Formula  Symmetry  System  Theory  Remark  Result  lab value
Mg3ZnO4  Pmmm  -  DFT (PBEsol)  -  lattice constant a 2.993 Å; length of lattice vector b 4.224 Å; lattice parameter c 5.973 Å; density 4.448 g/cm³; mean nearest-neighbour distance 2.104 Å; smallest first-neighbour distance of oxygen 2.091 Å  -
rhombohedral Eu₃HgSTe₃  R3m  -  DFT (PBEsol)  -  lattice constant a 4.336 Å; lattice parameter c 43.20 Å; density 7.586 g/cm³; mean nearest-neighbour distance 3.042 Å; smallest first-neighbour distance of mercury 3.056 Å; maximum distance from Hg to its first-shell neighbors 3.073 Å  -
C4H12F4O2S2Sn2  P-1  at 6 GPa  r2SCAN+D3(BJ)  -  lattice constant a 5.049 Å; length of lattice vector b 7.271 Å; lattice parameter c 7.178 Å; density 3.306 g/cm³; mean nearest-neighbour distance 1.374 Å; smallest first-neighbour distance of sulfur 1.535 Å  C4H12F4O2S2Sn2 (P-1): a = 5.672, b = 7.76, c = 7.88 Å (single crystal, 100 K, single-crystal X-ray diffraction, on the paper's own axes)
orthorhombic LiFeN  Pmn2₁  -  DFT (PBEsol)  -  lattice constant a 2.847 Å; length of lattice vector b 4.611 Å; lattice parameter c 4.258 Å; density 4.563 g/cm³; mean nearest-neighbour distance 1.864 Å  -
trigonal Mo₃Se₄Te₂  P3m1  at 3 gigapascals  r2SCAN+D3(BJ)  -  lattice constant a 3.337 Å; lattice parameter c 19.93 Å; density 7.418 g/cm³; mean nearest-neighbour distance 2.579 Å  -
orthorhombic chlorine  Cmce  [100] axis strained uniaxially by +0.75%  HSE06+D3  -  lattice constant a 6.790 Å; length of lattice vector b 4.445 Å; lattice parameter c 8.402 Å; density 1.857 g/cm³; mean nearest-neighbour distance 1.971 Å; smallest first-neighbour distance of chlorine 1.971 Å  Cl (Cmce): a = 6.293, b = 4.536, c = 8.162 Å (160 K, diffraction, on the paper's own axes); unstrained Cl2 (solid, Cmce): density 2030 kg/m³ (solid at low temperature)
tetragonal Hf₃Fe₂Ni  I4/mmm  -  DFT (PBEsol)  -  lattice constant a 4.384 Å; lattice parameter c 18.82 Å; density 12.96 g/cm³; mean nearest-neighbour distance 2.680 Å  -
rhombohedral MgZn₆Se₅Te₂  R3m  -  r2SCAN meta-GGA  -  lattice constant a 4.121 Å; lattice parameter c 71.10 Å; density 5.083 g/cm³; mean nearest-neighbour distance 2.498 Å; smallest first-neighbour distance of tellurium 2.581 Å; maximum distance from Te to its first-shell neighbors 2.681 Å  -
monoclinic Mg₄HgPbSe₄Te₂  Cm  -1.5% equibiaxial strain in (010)  HSE06 hybrid DFT  -  lattice constant a 7.503 Å; length of lattice vector b 14.02 Å; lattice parameter c 6.916 Å; density 4.912 g/cm³; mean nearest-neighbour distance 2.637 Å; smallest first-neighbour distance of tellurium 2.775 Å  -
trigonal ordered Ga₀.₈₇₅Al₀.₁₂₅Te₀.₂₅Se₀.₇₅  P3m1  [1-100] axis strained uniaxially by +2%  r2SCAN+D3(BJ)  -  lattice constant a 3.890 Å; lattice parameter c 32.41 Å; density 4.925 g/cm³; mean nearest-neighbour distance 2.476 Å; smallest first-neighbour distance of tellurium 2.605 Å; maximum distance from Te to its first-shell neighbors 2.614 Å  -
trigonal Rb₃ErV₂O₈  P-3m1  +2.4% equibiaxial strain in (11-20)  DFT (PBEsol)  not the ground state  lattice constant a 6.045 Å; lattice parameter c 7.980 Å; density 4.372 g/cm³; mean nearest-neighbour distance 2.006 Å; smallest first-neighbour distance of erbium 2.231 Å; maximum distance from Er to its first-shell neighbors 2.268 Å  -
orthorhombic Hf₂TiNi₄Ge₄  Immm  -  r2SCAN meta-GGA  -  lattice constant a 3.879 Å; length of lattice vector b 6.413 Å; lattice parameter c 12.73 Å; density 9.753 g/cm³; mean nearest-neighbour distance 2.458 Å  -
tetragonal Cu₂PdAuSn₂  P4/nmm  -  r2SCAN meta-GGA  -  lattice constant a 3.977 Å; lattice parameter c 13.14 Å; density 10.68 g/cm³; mean nearest-neighbour distance 2.661 Å  -
orthorhombic Zr₃Ga₄  Immm  -  r2SCAN meta-GGA  -  lattice constant a 3.822 Å; length of lattice vector b 3.910 Å; lattice parameter c 17.46 Å; density 7.035 g/cm³; mean nearest-neighbour distance 2.588 Å; smallest first-neighbour distance of zirconium 2.798 Å  -
monoclinic Ca₄AgPd₃Zn₂  C2  -  r2SCAN meta-GGA  -  lattice constant a 9.846 Å; length of lattice vector b 5.708 Å; lattice parameter c 8.628 Å; density 5.471 g/cm³; mean nearest-neighbour distance 2.762 Å; β angle of the conventional unit cell 116.0 °  -
tetragonal FeIr₄In₃  P4/mmm  +2.4% equibiaxial strain in (001)  DFT (PBEsol)  -  lattice constant a 4.320 Å; lattice parameter c 6.814 Å; density 15.27 g/cm³; mean nearest-neighbour distance 2.725 Å; smallest first-neighbour distance of iridium 2.698 Å; maximum distance from Ir to its first-shell neighbors 3.055 Å  -
monoclinic PtPdNi₂SiGe₃  Pm  -  r2SCAN meta-GGA  -  lattice constant a 5.512 Å; length of lattice vector b 3.511 Å; lattice parameter c 5.984 Å; density 9.533 g/cm³; mean nearest-neighbour distance 2.371 Å; β angle of the conventional unit cell 90.38 °  -
orthorhombic ordered Sr₀.₅Ca₀.₅Ag₂GeS₄  P222  -  HSE06 hybrid DFT  -  lattice constant a 6.824 Å; length of lattice vector b 7.066 Å; lattice parameter c 7.443 Å; density 4.446 g/cm³; mean nearest-neighbour distance 2.390 Å  -
rhombohedral ordered GaSe₀.₅S₀.₅  R3m  +1% equibiaxial strain in (0001)  r2SCAN+D3(BJ)  -  lattice constant a 3.704 Å; lattice parameter c 23.50 Å; density 4.469 g/cm³; mean nearest-neighbour distance 2.401 Å; smallest first-neighbour distance of sulfur 2.367 Å; maximum distance from S to its first-shell neighbors 2.367 Å  -
monoclinic Ag₂CuIn₄  C2/m  at 1 gigapascals  r2SCAN meta-GGA  -  lattice constant a 12.44 Å; length of lattice vector b 4.341 Å; lattice parameter c 5.734 Å; density 8.398 g/cm³; mean nearest-neighbour distance 2.675 Å  -
orthorhombic CoNiFeCu  Pmm2  -1.5% equibiaxial strain in (001)  DFT (PBEsol)  -  lattice constant a 2.422 Å; length of lattice vector b 7.924 Å; lattice parameter c 4.431 Å; density 9.257 g/cm³; mean nearest-neighbour distance 2.418 Å; smallest first-neighbour distance of copper 2.421 Å  -
pseudobrookite-type aluminum titanate  -  -  DFT (PBEsol)  -  lattice constant a 3.604 Å; length of lattice vector b 9.360 Å; lattice parameter c 9.641 Å; density 3.713 g/cm³; mean nearest-neighbour distance 1.853 Å  a = 3.593, b = 9.431, c = 9.637 Å (orthorhombic pseudobrookite type, powder, 300 K, Cmcm setting, time-of-flight neutron diffraction, on the paper's own axes), density 3.62 g/cm³ (orthorhombic)
tetragonal LaAuGa₂Al₄  P4/mmm  -  DFT (PBEsol)  -  lattice constant a 4.350 Å; lattice parameter c 8.071 Å; density 6.340 g/cm³; mean nearest-neighbour distance 2.637 Å  -
YbPdAs  P-62m  at 6 GPa  r2SCAN meta-GGA  doubtful: two programs disagree under PBEsol  lattice constant a 6.701 Å; lattice parameter c 4.129 Å; mean nearest-neighbour distance 2.680 Å; smallest first-neighbour distance of palladium 2.597 Å  YbPdAs (hexagonal ZrNiAl-type, P-62m) at ambient pressure: a = 7.002, c = 3.914 Å (300 K, powder neutron diffraction)
monoclinic P₂SSe₂  C2/m  at 0.5 gigapascals  r2SCAN+D3(BJ)  -  lattice constant a 13.40 Å; length of lattice vector b 3.495 Å; lattice parameter c 9.180 Å; density 3.899 g/cm³; mean nearest-neighbour distance 2.245 Å; average distance from the P site to its first coordination shell 2.456 Å  -
Ba2YAuO6  Fm-3m  -  r2SCAN meta-GGA  -  lattice constant a 8.388 Å; density 7.389 g/cm³; mean nearest-neighbour distance 2.210 Å  -
TiSn₃Se₈  -  ultrathin sheet, in-plane uniaxial ε = +1.5%, ⊥ shortest lattice translation  HSE06 hybrid DFT  -  lattice constant a 3.747 Å; length of lattice vector b 13.32 Å; mean nearest-neighbour distance 2.647 Å; distance between the outermost atomic planes 3.147 Å; smallest first-neighbour distance of titanium 2.584 Å; maximum distance from Ti to its first-shell neighbors 2.619 Å  -
Pd4AuIn  C2/m  -  r2SCAN meta-GGA  -  lattice constant a 8.930 Å; length of lattice vector b 3.950 Å; lattice parameter c 5.773 Å; density 12.67 g/cm³; mean nearest-neighbour distance 2.816 Å; β angle of the conventional unit cell 108.4 °  -
cubic MgLuCu₂  Fm-3m  -  r2SCAN meta-GGA  -  lattice constant a 6.501 Å; density 7.889 g/cm³; mean nearest-neighbour distance 2.815 Å; minimum Cu–neighbor distance d_min 2.815 Å  -
SnSbSe2  P21/m  -0.5% biaxial strain in the (001) plane  r2SCAN meta-GGA  -  lattice constant a 5.032 Å; length of lattice vector b 4.095 Å; lattice parameter c 11.26 Å; density 5.707 g/cm³; mean nearest-neighbour distance 2.652 Å; smallest first-neighbour distance of tin 2.733 Å  -
trigonal Ga₂InPAs₂  P3m1  -1.5% equibiaxial strain in (0001)  HSE06 hybrid DFT  -  lattice constant a 4.004 Å; lattice parameter c 20.08 Å; density 5.183 g/cm³; mean nearest-neighbour distance 2.439 Å; smallest first-neighbour distance of arsenic 2.453 Å; maximum distance from As to its first-shell neighbors 2.623 Å  -
rhombohedral Au₂AgIn₂Sn  R3m  -1.2% equibiaxial strain in (0001)  r2SCAN meta-GGA  -  lattice constant a 4.549 Å; lattice parameter c 22.95 Å; density 10.29 g/cm³; mean nearest-neighbour distance 2.782 Å; smallest first-neighbour distance of tin 2.783 Å; maximum distance from Sn to its first-shell neighbors 3.347 Å  -